Calculated properties

MACE-MPA-0 (machine-learned potential) predicts that GeHfN₄O₂Si₂ (No. 1) has a cell volume per atom of 14 Å^3/atom.
DFT-PBE gives ordered Ba₀.₅Ca₀.₅MnO₃ (No. 225) (remark: not the ground state) a cell volume per atom of 12 Å^3/atom.
PET-OMat-S (machine-learned potential) gives LaNaO₁₂Sr₂Ti₄ (No. 111) a cell volume per atom of 12 Å^3/atom.
MACE-MPA-0 (machine-learned potential) gives AgCs₂S₄Ta (No. 70) a cell volume per atom of 34 Å^3/atom. Experimentally, it has a volume of 32.40 Å³/atom (diffraction).
DFT-PBE predicts that BiNbO₆Pb₂ (No. 38) has a cell volume per atom of 18 Å^3/atom.
MACE-MPA-0 (machine-learned potential) gives rutile GeO₂ ((100) plane strained biaxially by -1%) a cell volume per atom of 10 Å^3/atom. When unstrained GeO2 (P42/mnm) is measured, the volume is 9.21 Å³/atom (diffraction).
AM05 predicts that ordered AlP₀.₅As₀.₅ (No. 115) has a cell volume per atom of 22 Å^3/atom.
PET-MAD-S 1.6 (machine-learned potential) gives Al₄MoNb (No. 3) a cell volume per atom of 16 Å^3/atom.
WC gives zinc-blende GaN (No. 216) a cell volume per atom of 12 Å^3/atom. Experiment gives GaN (P63mc) a volume of 11.52 Å³/atom (diffraction).
DFT-PBEsol predicts that BaBrI (No. 216) has a cell volume per atom of 42 Å^3/atom.
MACE-MPA-0 (machine-learned potential) gives InN₃Sc₂ (No. 164) a cell volume per atom of 12 Å^3/atom.
DFT-PBE gives Ge₂PbSi (No. 156) a cell volume per atom of 27 Å^3/atom.
DFT-PBEsol predicts that MgZnO2 (Pmmn) has a cell volume per atom of 10 Å^3/atom.
DFT-r2SCAN gives Ga₄GeHfO₁₄Si₂ (No. 8) a cell volume per atom of 11 Å^3/atom.
EAM (force field) gives Ni₃Pd (No. 12) a cell volume per atom of 12 Å^3/atom.
rigid-ion Morse (force field) gives Ba₂O₆SnTi (No. 123) a cell volume per atom of 13 Å^3/atom.